Computed values

Ta3NbV2N6 (space group P-6) | PET-OMat-S (machine-learned potential) | G_Hill: 152.7 GPa | Young's modulus (Voigt–Reuss–Hill average): 390.6 GPa | C11: 469.7 GPa | C12: 226.8 GPa | C13: 161.7 GPa | C33: 614.2 GPa
PbB2GeO6 (space group R-3, #148), point defect Si_B, 1 in 8 | PET-OMat-S (machine-learned potential) | ΔE_sub: 0.63 eV
CsKO (space group F-43m, #216), neutral point defect K_Cs, 48-atom cell | LDA | mean outward NN displacement Δr around the defect: -0.184 Å | largest displacement of a host atom: 0.184 Å
Y6O8Cl (space group P1, #1), close pair | PBE | pair association energy (negative favors association): 0.030 eV
Na3PN2O6(010) slab (space group Imm2, #44), 5.2 Å film | r2SCAN | mean distance to the closest neighbouring atom: 1.595 Å | film thickness t from the outermost nuclear positions: 3.500 Å | shortest interatomic distance d_min: 1.266 Å
HfNi2Si2(100) slab (space group I4/mmm, #139), 5.6 Å film | PW91 | electronic density of states near the Fermi level (within about 0.2 eV): 0.747 states/eV per atom
Ga2AlSb3(11-20) slab (space group P3m1, #156), 4.4 Å film | PBE | ionization potential: 4.92 eV
Ge3C (space group P-4m2, #115) | GFN1-xTB (tight binding) | compression modulus: 96 GPa
PdCd3 (space group Pm-3m, #221), neutral point defect Cd_i, 32-atom cell, Pd-rich | PET-OMat-S (machine-learned potential) | defect formation energy: 2.51 eV
ordered Hf0.25Zr0.75 (space group P63/mmc, #194) | PBEsol | electronic density of states near the Fermi level (within about 0.2 eV): 0.929 states/eV per atom
MnPtSb (space group F-43m), neutral Pt vacancy, 24-atom cell, from the pure elements | PBE | defect formation energy: 1.88 eV
ordered Ga0.25Al0.75As0.5Sb0.25P0.25 (space group Pm, #6), point defect Mg_Ga, 1 in 4 | PBEsol (remark: doubtful) | ΔE_sub: 0.31 eV
CuSeS (space group Pmn21, #31) | r2SCAN | theoretical Eg: 0.00 eV; vs measured: CuSeS (phase not stated): band gap 0 eV (a metal, no gap)
Nb6SiC2N3 (space group Amm2, #38) | r2SCAN (remark: doubtful: the cell and its end members may not have kept one structure) | mixing energy relative to Nb2CN and Nb2SiN in the Amm2 structure: 117.9 meV per atom
Zr2Ag (space group I4/mmm, #139) | PBEsol | lattice parameter a: 3.217 Å | length of lattice vector c: 11.92 Å | density ρ: 7.812 g/cm3 | mean distance to the closest neighbouring atom: 2.988 Å | shortest interatomic distance d_min: 2.988 Å; vs measured: a = 3.246, c = 12.004 Å (X-ray powder diffraction)
ordered W0.75Mo0.25S2 (space group Pmm2, #25), point defect Br_S (site 1 of 4), 1 in 16 | PBE+D3(BJ) | lattice parameter a: 3.155 Å | lattice parameter b: 12.21 Å | length of lattice vector c: 5.464 Å | average bond length at the dopant site (3 nearest neighbors): 2.635 Å | atomic volume change ΔΩ/Ω0: 0.909 %
ordered In0.75Al0.125Ga0.125P (space group Pm, #6) | GFN1-xTB (tight binding) | compression modulus: 69 GPa
ordered Ga0.6Al0.4N (space group R3m, #160), neutral point defect V_Al (site 2 of 2), 40-atom cell, from the pure elements | SevenNet-l3i5 (machine-learned potential) | defect formation energy: 8.79 eV
TaRuN (space group P4/nmm) | PBE | lattice parameter a: 3.024 Å | length of lattice vector c: 7.980 Å
lutetium tantalate (LuTaO4) (space group P2/c, #13) | HSE06@PBE | theoretical Eg: 6.36 eV
TlGaSeTe (space group P3m1, #156), freestanding sheet, 2 layers | LDA (remark: doubtful) | ionization potential: 5.91 eV
platinum(IV) sulfide (PtS2) (space group P-3m1, #164), freestanding sheet, 3 layers | PBE+D3(BJ) | cleavage energy: 0.61 J/m²
YSc2Al3N6 (space group P2/m, #10) | PET-MAD-S 1.6 (machine-learned potential) | Debye temperature (elastic): 834.4 K
SnGe2Si9 (space group P31m) | MACE-MPA-0 (machine-learned potential) | longitudinal acoustic velocity (polycrystalline average): 6.660 km/s | vt (polycrystal): 3.780 km/s | Debye temperature (elastic): 446.4 K